| formula | space group | system | theory | remark | result | lab value |
|---|---|---|---|---|---|---|
| ordered Zr0.75Hf0.25Se2 | P-4m2 | - | PBE | doubtful: it includes the strain energy of another functional's geometry | formation energy -1.06 eV atom⁻¹ | - |
| ScCu2 | I4/mmm | -1.6% biaxial strain in the (001) plane | PET-MAD-S 1.6 (machine-learned potential) | without LO-TO splitting | highest Γ-point phonon frequency 253 1/cm | - |
| TaWAl | P-6m2 | - | rev-vdW-DF2 | - | density of states at the Fermi level 0.622 states/eV per atom; Fermi velocity averaged over the Fermi surface 4.818 10⁵ m/s | - |
| stannite Cu2MnSnS4 | I-42m | +2.25% biaxial strain in the (001) plane | PBEsol | - | atomic volume 20.0 Å³ per atom | - |
| ZrNBr | - | two-dimensional structure, +1% biaxial strain in its plane | HSE06@PBE | - | calculated minimum direct energy gap 3.034 eV | - |
| GaAlSb2 | P3m1 | -1.5% uniaxial strain along [11-20] | PBE0@PBE | - | calculated E_gap 1.57 eV | - |
| Ti2CrN3 | P-3m1 | +6.75% shear strain between [1-100] and [0001] | WC | - | electronic DOS in a window of about ±0.2 eV centered on the Fermi energy 0.470 states/eV per atom; spin polarization near the Fermi level 14.81 %; largest local magnetic moment (spin contribution) 2.253 μB | - |
| HfO2 | Pca21 | - | PBE | doubtful: it includes the strain energy of another functional's geometry | formation energy -3.59 eV atom⁻¹ | HfO2 (phase not stated): formation enthalpy = -1110 kJ/mol |
| ZrZnP | P-62m | on the lattice of ZrCoP | PBE | - | electronic DOS in a window of about ±0.2 eV centered on the Fermi energy 0.464 states/eV per atom | - |
| Zr2MoRh3 | R-3m | - | PET-OMat-S (machine-learned potential) | - | shear modulus (VRH average) 68.73 GPa; VRH Young's modulus 184.1 GPa; elastic modulus C11 297.0 GPa; elastic modulus C12 120.2 GPa; elastic modulus C13 139.4 GPa; elastic modulus C33 334.2 GPa | - |
| ordered In0.5Al0.5N | P-6m2 | - | r2SCAN | - | atomic volume 12.6 Å³ per atom | - |
| Mo3TiS5Se3 | P3m1 | - | rVV10 | - | density 5.167 g cm⁻³; mean nearest-neighbour (NN) spacing 2.479 Å; unit-cell parameter a 3.351 Å; unit-cell edge length c 24.22 Å; mean Mo-site bond distance (CN = 6) 2.504 Å | - |
| 2H-SnS2 | P-3m1 | -0.8% biaxial strain in the (0001) plane | GW (G0W0@LDA) | - | calculated minimum direct energy gap 2.743 eV | unstrained SnS2 (CdI2 type, P-3m1): smallest direct gap = 2.88 eV (single crystal, forbidden direct transitions, optical absorption) |
| cubic CsI | - | - | PBEsol | - | mean high-frequency relative permittivity 3.490 | electronic permittivity = 3.03 (CsCl type) |
| W3Mo4 | R3m | -0.75% uniaxial strain along [0001] | EAM (force field) | - | atomic volume 15.8 Å³ per atom | - |
| alpha-Zr | P63/mmc | +1.5% biaxial strain in the (10-10) plane | PBE | - | atomic volume 23.7 Å³ per atom | unstrained Zr (P63/mmc): volume = 23.28 Å³/atom (diffraction) |
| cubic KGeI3 | - | - | r2SCAN | - | formation energy -0.96 eV atom⁻¹ | - |
| GeSSe | P3m1 | - | rev-vdW-DF2 | - | bulk modulus B 39 GPa | - |
| BaSnO2Se | P4/mmm | - | MACE-MPA-0 (machine-learned potential) | - | bulk modulus B 75 GPa | - |
| ordered Sn0.625Ge0.375O | Cm | - | rVV10 | - | atomic volume 17.3 Å³ per atom | - |
| ordered Hf0.5Zr0.5O2 | P-4m2 | - | PBE0@PBE | - | calculated E_gap 6.99 eV | - |
| Ba2ZrTiO6 | Fm-3m | +2% biaxial strain in the (001) plane, other dimensions held | PET-OMat-S (machine-learned potential) | - | strain energy 12.27 meV/atom; direction-averaged in-plane stress σip (positive for tension) 6.581 GPa | - |
| In2AlPSb2 | Cm | - | PET-OMAD-S (machine-learned potential) | - | formation energy -0.13 eV atom⁻¹ | - |
| In4PAs2Sb | Cm | - | PET-MAD-S 1.6+D3(BJ) (machine-learned potential) | - | formation energy -0.30 eV atom⁻¹ | - |
| InS | C2/m | +0.5% biaxial strain in the (001) plane | r²SCAN+rVV10 | - | atomic volume 23.4 Å³ per atom | unstrained InS (Pnnm): volume = 23.29 Å³/atom (diffraction) |
| Zr18Ni2Ge3Si | Pmmm | - | PBE | - | atomic volume 20.1 Å³ per atom | - |
| CdO | F-43m | -1% biaxial strain in the (110) plane | PBE | - | calculated E_gap 0.00 eV | unstrained CdO (Fm-3m): optical gap = 2.5 eV |
| AlNbCo6 | P4/mmm | - | LDA | - | formation energy -0.27 eV atom⁻¹ | - |
| Y2Sc3N5 | C2/m | +3.6% shear strain between [001] and [010] | PBE | - | mean nearest-neighbour (NN) spacing 2.253 Å; min. Y–1NN distance 2.314 Å; first-shell Y bond distance (max.) 2.450 Å | - |
| MoP | P-6m2 | -2.4% biaxial strain in the (0001) plane | SevenNet-l3i5 (machine-learned potential) | - | strain energy 14.55 meV/atom; direction-averaged in-plane stress σip (positive for tension) -6.550 GPa | - |
| La2Sc3N5 | Immm | - | PBE | - | electronic DOS in a window of about ±0.2 eV centered on the Fermi energy 0.093 states/eV per atom | - |
| Ti3V2Si3 | P63/mcm | +3% biaxial strain in the (10-10) plane | revTPSS | - | electronic DOS in a window of about ±0.4 eV centered on the Fermi energy 0.694 states/eV per atom | - |